DFT results

When GeO₁₆TiZr₆ (#5) is calculated with MACE-MPA-0 (machine-learned potential), the volume is 11.5 Å³ per atom.
We ran DFT-r2SCAN on Co₂Ni₂Pt (#160) and found that its density of states within about 0.2 eV of the Fermi level is 1.023 states/eV per atom, its spin polarisation near the Fermi level is -73.66 % and its largest spin moment on one atom is 1.986 μB.
When BTiN2Cl (I-4m2) is calculated with DFT-PBEsol, the theoretical band gap is 1.30 eV.
When Cd₂MgO₄Zn (#38) (-3.6% biaxial strain in the (001) plane) is calculated with MACE-MPA-0 (machine-learned potential), the energy relative to the unstrained cell is 9.488 meV/atom and the mean in-plane stress, positive in tension is -3.003 GPa.
We ran DFT-PBE on AlCuO₆Ti₂ (#146) (-1% uniaxial strain along [1-100]) and found that its theoretical band gap is 1.00 eV.
When HfN₈Si₅ (#6) is calculated with HSE06@PBE, the theoretical band gap is 4.36 eV.
We ran DFT (LDA) on AlGa₂InSb₄ (#8) (at 6 GPa) and found that its volume is 27.1 Å³ per atom.
When cubic bismuth ferrite is calculated with DFT-PBEsol, the density is 9.379 g/cm³, the mean distance to the nearest neighbour is 2.064 Å, the lattice constant a is 3.812 Å and the mean distance from the Fe site to its 6 nearest neighbours is 1.906 Å. In experiments on BiFeO3 (R3c), the density is 8.37 g/cm³.
We ran HSE06@PBE on smithsonite (zinc carbonate) (#167) (+3% biaxial strain in the (10-10) plane, other dimensions held) and found that its theoretical smallest direct gap is 6.060 eV.
We ran HSE06@PBE on BaPbZr2O6 (Pmm2) (+1% uniaxial strain along [010]) and found that its theoretical band gap is 4.90 eV.
We ran rVV10 on TaW2SnSe3S5 (P3m1) and found that its theoretical band gap is 0.00 eV.
When C₂LiNa (#44) (+2% biaxial strain in the (010) plane) is calculated with PBE+D4, the mean electron mass is 1.13 electron masses.
We ran optB88-vdW on Mn6AuGaC2 (P4/mmm) and found that its density of states at the Fermi level is 0.720 states/eV per atom, its spin polarisation near the Fermi level is -42.77 % and its largest spin moment on one atom is 2.938 μB.
When matlockite-type BaClF (#129) is calculated with DFT-r2SCAN, the energy of formation is -3.64 eV per atom.
We ran DFT (LDA) on B₃InN₄ (#215) (remark: without LO-TO splitting) and found that its top optical phonon is 1013 cm⁻¹.
We ran DFT-PBE on Ag₅O₆Pb₂ (#162) and found that its lattice constant a is 6.056 Å, its lattice constant c is 6.503 Å, its density is 8.440 g/cm³ and its mean distance to the nearest neighbour is 2.184 Å. As measured, it has a = 5.941, c = 6.435 Å (diffraction).
We ran DFT (LDA) on ZnGeN2 (R3m) (+0.8% biaxial strain in the (0001) plane) and found that its lowest optical phonon at the zone centre (negative if imaginary) is 123.2 cm⁻¹.
We ran DFT-PBE on AsIn₄NP₂ (#160) and found that its energy of formation is -0.02 eV per atom.
We ran RPBE on Co5Ni3SiGe3 (P3m1) (at 12 GPa) and found that its net moment is 0.07 μB per atom.
We ran DFT-PBEsol on C₃Mo₂N₄Ti₅ (#8) (+3% biaxial strain in the (001) plane, other dimensions held) and found that its mean distance to the nearest neighbour is 2.114 Å, its shortest distance from Ti to its first shell of neighbours is 2.098 Å and its longest distance from Ti to its first shell of neighbours is 2.214 Å.
When an isolated sheet of Se₄SnTi is calculated with rSCAN, the work function is 6.00 eV.
When tin dioxide (SnO₂) (#5) (+1% biaxial strain in the (001) plane) is calculated with rigid-ion Morse (force field), the volume is 32.1 Å³ per atom. Measurements on unstrained SnO2 (P42/mnm) find a volume of 11.97 Å³/atom (diffraction).
When NaPbSi (#194) is calculated with DFT-r2SCAN, the density is 6.115 g/cm³, the mean distance to the nearest neighbour is 3.001 Å, the lattice constant a is 5.084 Å, the lattice constant c is 6.268 Å and the mean distance from the Na site to its 14 nearest neighbours is 3.299 Å.
We ran DFT (LDA) on NSb₃Te₃ (#189) (remark: doubtful: it includes the strain energy of another functional's geometry) and found that its energy of formation is 0.13 eV per atom.